First-principles data

formula; space group; system; functional; remark; result; expt.
indium monosulfide; -; two-dimensional (2D) nanosheet, on the lattice of InSe; PBE; -; "mean distance to the nearest neighbour 2.578 Å; height between the outermost atoms 3.002 Å; mean distance from the S site to its 3 nearest neighbours 2.583 Å"; -
Au₂BrF; #109; -; r²SCAN+D3(BJ)-ATM; -; "elastic constant C33 56.71 GPa; elastic constant C44 4.10 GPa; Poisson's ratio (Hill average) 0.402; longitudinal speed of sound in a polycrystal 1.870 km/s; transverse speed of sound in a polycrystal 0.757 km/s; elastic Debye temperature 90.77 K"; -
InCoO₃ (indium cobalt oxide); #99; at 6 GPa; PBEsol; -; volume 10.3 Å³/atom; -
gamma-Si3N4; Fd-3m; -; PET-OMAD-S (machine-learned potential); -; volume 8.3 Å³/atom; Si3N4 (P63/m): volume 10.39 Å³/atom (200 K, diffraction)
aluminum tantalate; #36; -1.5% uniaxial strain along [001]; PBEsol0; -; theoretical smallest direct gap 5.457 eV; -
AuSbP₂O₇; #5; -; PBE0@PBE; -; theoretical band gap 4.29 eV; -
Hf3Ta5N8; Pmm2; -; PET-OMat-S (machine-learned potential); -; volume 11.1 Å³/atom; -
ZrTiN2; P-3m1; -; PBE; -; formation energy -1.41 eV/atom; -
thallium arsenic selenide; #160; -; PBEsol; -; "lattice constant a 9.783 Å; lattice constant c 7.056 Å; density 7.879 g/cm³; mean distance to the nearest neighbour 2.719 Å"; a = 9.87, c = 7.094 Å (single crystal, single-crystal X-ray diffraction), density 7.7 g/cm³
Cd₄HgSe₅ (cadmium mercury selenide); #119; -; HSE06; -; theoretical smallest direct gap 1.108 eV; -
PtNi₃AuZn₃ intermetallic; #115; +1.6% biaxial strain in the (100) plane, other dimensions held; PBE; -; theoretical band gap 0.00 eV; -
Zn₄SSe₃; #6; -; PBE0@PBE; -; theoretical smallest direct gap 3.284 eV; -
A15 Nb₃Pt; #223; at 2 GPa; WC; -; density of states within about 0.2 eV of the Fermi level 1.195 states/eV per atom; -
NbW₂MoS₈ (niobium tungsten molybdenum sulfide); #25; -1% biaxial strain in the (010) plane; PBE+D3(BJ); -; "longest distance from S to its first shell of neighbours 2.443 Å; strain normal to the (010) plane 0.255 %"; -
antifluorite beryllium carbide; -; -1.5% uniaxial strain along [111]; r2SCAN; -; volume 6.6 Å³/atom; unstrained Be2C (Fm-3m): volume 6.77 Å³/atom (diffraction)
TaWCo₆ intermetallic; #123; -; LDA; doubtful; magnetic moment 0.00 μB/atom; -
germanium selenide; -; two-dimensional (2D) nanosheet, +1.5% biaxial strain in its plane; HSEsol; -; theoretical smallest direct gap 1.376 eV; -
CuAu-ordered Ga2AsP; P-4m2; -4.5% biaxial strain in the (001) plane, other dimensions held; PBE0@PBE; -; theoretical smallest direct gap 2.725 eV; GaP0.5As0.5 (alloy, F-43m): smallest direct gap 2.04 eV (polycrystal, 1e+17 carriers per cm³, 300 K, electroreflectance)
sodium nickel oxide; #14; +2% biaxial strain in the (001) plane; PBEsol; doubtful; "density of states within about 0.2 eV of the Fermi level 0.184 states/eV per atom; spin polarisation near the Fermi level 92.78 %"; -
TiNbO₄ (titanium niobium oxide); #14; -; SevenNet-0 (machine-learned potential); -; volume 10.5 Å³/atom; -
InGa₃Al₂Sb₆ (indium gallium aluminum antimonide); #156; -; LDA; -; volume 29.0 Å³/atom; -
cubic SrSnO3; Pm-3m; -; PBE; -; "density 6.098 g/cm³; mean distance to the nearest neighbour 2.223 Å; lattice constant a 4.107 Å; mean distance from the Sn site to its 6 nearest neighbours 2.053 Å"; SrSnO3 (orthorhombic, Pnma): density 6.56 g/cm³ (powder, X-ray density)
alpha-B2O3; P3121; -; HSE06@PBE; -; theoretical band gap 8.52 eV; band gap 9.0 eV (α, hexagonal)
YLuSbBi; #160; -; MACE-MPA-0 (machine-learned potential); -; bulk modulus 56 GPa; -